Compound & Space group & System & Method & Remark & Result & observed \\
\hline
MnFeNi2 & Imm2 & +1.5% biaxial strain in the (001) plane & LDA & - & net magnetic moment 0.0 μB/atom & - \\
BaPbTi2O6 & Pmm2 & +2% uniaxial strain along [001] & r2SCAN & doubtful & hole mass (harmonic mean over directions) 0.910 m_e & - \\
SnHgSe$_{2}$ & #115 & - & LDA & - & formation energy -0.1 eV/atom & - \\
W$_{3}$Mo$_{5}$N$_{8}$ & #12 & - & PET-OMAD-S (machine-learned potential) & - & shear modulus (Hill average) 206.3 GPa; Young's modulus (Hill average) 518.7 GPa; Poisson's ratio (Hill average) 0.257; longitudinal speed of sound in a polycrystal 7.237 km/s; transverse speed of sound in a polycrystal 4.139 km/s; elastic Debye temperature 638.7 K & - \\
wurtzite BeTe & P63mc & - & MACE-MPA-0+D3(BJ) (machine-learned potential) & - & formation energy -0.3 eV/atom & - \\
HfZrTiGeO8 & I-4 & +3% biaxial strain in the (001) plane & PBEsol & - & calculated band gap 2.9 eV & - \\
ScInAlN$_{3}$ & #44 & +2.4% uniaxial strain along [001] & PBEsol & - & hole mass (harmonic mean over directions) 0.514 m_e; energy relative to the unstrained cell 6.142 meV/atom; uniaxial stress, positive in tension 7.773 GPa & - \\
LiPbN & #131 & at 4.5 GPa & PBE & - & lattice constant a 3.759 Å; lattice constant c 6.872 Å; density 7.805 g/cm³; mean distance to the nearest neighbour 2.102 Å; shortest distance from Pb to its first shell of neighbours 2.546 Å; longest distance from Pb to its first shell of neighbours 2.546 Å & - \\
sinoite (disilicon dinitride oxide) & - & -1% uniaxial strain along [100] & LDA & - & lattice constant a 8.798 Å; lattice constant b 5.512 Å; lattice constant c 4.850 Å; density 2.829 g/cm³; mean distance to the nearest neighbour 1.660 Å; shortest distance from Si to its first shell of neighbours 1.621 Å & Si2N2O (Cmc21): a = 8.843, b = 5.473, c = 4.835 Å (diffraction, on the paper's own axes); unstrained Si2N2O (sinoite, Cmc21): density 2.84 g/cm³ (calculated from X-ray cell) \\
Al$_{2}$TeSe & #187 & - & rSCAN & - & hole mass (harmonic mean over directions) 0.434 m_e & - \\
RbNaH$_{2}$O$_{2}$ & #6 & +2% biaxial strain in the (001) plane & PBE0 & - & calculated smallest direct gap 4.835 eV & - \\
Al$_{4}$AsN$_{3}$ & #215 & - & MACE-MPA-0+D3(BJ) (machine-learned potential) & - & shear modulus (Hill average) 49.72 GPa; Young's modulus (Hill average) 135.3 GPa; elastic constant C11 213.9 GPa; elastic constant C12 135.5 GPa; elastic constant C44 58.31 GPa; Poisson's ratio (Hill average) 0.360 & - \\
CrMoO$_{6}$ & #123 & on the lattice of WMoO6 & PBE & - & density of states within about 0.2 eV of the Fermi level 0.548 states/eV per atom; largest spin moment on one atom 0.000 μB & - \\
Bi2O2Se & I4/mmm & - & PBEsol & - & lowest optical phonon at the zone centre (negative if imaginary) 55.22 cm⁻¹ & - \\
W$_{2}$S$_{3}$Se & - & atomically thin sheet, +2% biaxial strain in its plane & LDA & - & mean electron effective mass 0.26 m_e & - \\
Ta$_{3}$AlC$_{2}$ MAX phase & - & +2% biaxial strain in the (0001) plane, other dimensions held & PBE & - & density of states within about 0.4 eV of the Fermi level 0.262 states/eV per atom; energy relative to the unstrained cell 18.02 meV/atom; mean in-plane stress, positive in tension 10.10 GPa & - \\
Hf4Mo2BN & P-3m1 & - & PBE & - & lattice constant a 3.194 Å; lattice constant c 14.53 Å; density 12.03 g/cm³; mean distance to the nearest neighbour 2.461 Å; shortest distance from B to its first shell of neighbours 2.357 Å; longest distance from B to its first shell of neighbours 2.357 Å & - \\
ScSbSeTe2 & - & sheet & PBEsol & - & mean distance to the nearest neighbour 2.836 Å; height between the outermost atoms 6.939 Å; lattice constant a 4.086 Å; mean distance from the Sc site to its 6 nearest neighbours 2.911 Å & - \\
InAlAsBi & Pmm2 & +3.6% shear strain between [010] and [001] & PBEsol & - & mean distance to the nearest neighbour 2.605 Å; shortest distance from Bi to its first shell of neighbours 2.698 Å; longest distance from Bi to its first shell of neighbours 2.846 Å & - \\
TaVN$_{2}$ & #187 & -2.4% biaxial strain in the (10-10) plane & PET-MAD-S 1.6 (machine-learned potential) & - & energy relative to the unstrained cell 26.40 meV/atom; mean in-plane stress, positive in tension -18.76 GPa & - \\
Ba$_{2}$YCu$_{3}$O$_{8}$ & #123 & -3% biaxial strain in the (001) plane, other dimensions held & WC & doubtful & density of states within about 0.4 eV of the Fermi level 0.451 states/eV per atom & - \\
Li$_{2}$TaNbO$_{6}$ & #146 & - & PET-OMAD-S (machine-learned potential) & - & volume 11 Å³/atom & - \\
Fe2CuNi5 & Pmmm & - & MACE-MPA-0 (machine-learned potential) & - & volume 11 Å³/atom & - \\
Pb$_{3}$As$_{2}$O$_{8}$ & #5 & - & r2SCAN & - & mean electron effective mass 1.22 m_e & - \\
PdPt$_{2}$Ni & #47 & on the lattice of CoPt2Ni & PBE & - & calculated band gap 0.0 eV & - \\
PdHgPb4 & I422 & +2% uniaxial strain along [001], other dimensions held & r2SCAN & - & mean distance to the nearest neighbour 3.075 Å; shortest distance from Pd to its first shell of neighbours 2.920 Å; longest distance from Pd to its first shell of neighbours 3.152 Å & - \\
SrTiO$_{3}$ (strontium titanium oxide) & #99 & +1.6% biaxial strain in the (001) plane & PBEsol & - & mean electron effective mass 0.56 m_e & SrTiO3 (Pm-3m): electron mass 1.8 mₑ (roughly, a density-of-states mass, at light doping, below 9 K, from the electronic specific heat, on Nb-doped single crystals) \\
BaSr$_{2}$Nb$_{3}$O$_{9}$ & #123 & - & MACE-MPA-0 (machine-learned potential) & - & volume 14 Å³/atom & - \\
PdMnSb & I-4m2 & - & PBEsol & not the ground state & density of states within about 0.4 eV of the Fermi level 0.464 states/eV per atom; largest spin moment on one atom 3.974 μB & PdMnSb (F-43m): ordered moment 3.95 μB (for Mn, XMCD sum rules) \\
K$_{3}$Au$_{3}$Sb$_{2}$ & #166 & -0.75% uniaxial strain along [0001] & PBE & - & mean transverse strain 0.269 % & - \\
Mg$_{2}$SiGeN$_{4}$ & #7 & - & r2SCAN & - & calculated smallest direct gap 4.262 eV & - \\
Cs$_{2}$PbBrI$_{5}$ & #107 & - & PBEsol & - & formation energy -1.1 eV/atom & - \\